Computed values

r²SCAN gives Pd$_{24}$La$_2$Na$_2$As$_{16}$O in No. 38 (NM calculation) an atomic volume of 16.8 A^3/atom.
r²SCAN predicts that SrGaP in P4/nmm has an atomic volume of 27.2 A^3/atom.
r²SCAN+rVV10, against HSE06's band edges gives an interstitial O atom (O$_\text{i}$) in GaAgTeSe in No. 24 an acceptor level above the VBM of 1.12 eV and an energy separation between the deepest defect level and the nearest band edge of 0.20 eV.
r²SCAN+rVV10 predicts that AcLiN in No. 129 has a formation enthalpy of -0.92 eV/atom.
r²SCAN gives AgInCr4S8 in F-43m a particle elongation (Gibbs–Wulff construction) of 1, a Wulff shape flatness of 1, a proportion of the equilibrium particle surface occupied by the dominant facet type of 58 %, a weighted surface energy γ̄ (Wulff shape) of 0.675 J/m^2, a formation energy of a 5 nm nanoparticle of -0.846 eV/atom and a sphericity of the equilibrium crystal shape of 0.91.
r²SCAN+rVV10 predicts that AlTeI in No. 62 has a formation enthalpy of -0.65 eV/atom.
HSE06 with spin-orbit coupling where it matters, at 300 K predicts that Pt$_3$CaO$_6$ in No. 65 has a HSE06 electron DOS mass of 2.49 m0.
r²SCAN gives an interstitial B atom (B$_\text{i}$) in ilmenite-type magnesium metasilicate (remark: with the framework broken) an interstitial boron binding energy of -6.62 eV.
In the lab, CuMgAs (Pnma) shows a volume of 16.40 Å³/atom (diffraction). r²SCAN predicts that CuMgAs in No. 62 has an atomic volume of 16.2 A^3/atom.
HSE06, as a correction to r²SCAN+rVV10 predicts that the (20$\bar{1}$) surface plane of Mo$_2$MnTe$_4$ in No. 12 has an ionization energy I from DFT-HSE06 of 4.86 eV and an electron affinity χ of the lowest-energy surface calculated with HSE06 of 4.00 eV.
r²SCAN gives ordered Hg$_{0.75}$Cd$_{0.25}$Te in No. 215 a ρ$_{calc}$ of 7.17 g/cm³, an E$_{hull}$ (compound itself excluded from the hull) of 3 meV atom⁻¹ and a cohesive energy of 1.73 eV/atom.
r²SCAN predicts that double perovskite BiLaSr$_2$O$_6$ has a self-trapped hole level depth of 1.64 eV and a self-trapping energy for holes of 0.518 eV.
G0W0@r²SCAN (with r²SCAN's spin-orbit coupling added) gives Al$_2$Zn$_2$S$_5$ in No. 4 a smallest direct bandgap in single-shot GW (G₀W₀) with spin–orbit effects of 4.82 eV and a calculated offset of the smallest direct gap above the band gap in G0W0 with SOC of 0.00 eV.
r²SCAN+U gives MoFeLaCaO$_6$ in No. 4 a magnetization M of 0.30 μ_B/atom.
r²SCAN predicts that CuRu2O6 in P321 has an atomic volume of 10.0 A^3/atom.
r²SCAN predicts that the (12$\bar{3}$2) surface plane of VCu$_3$Te$_3$Se in No. 160 (remark: may be polar) has a specific surface energy of 0.56 J/m^2.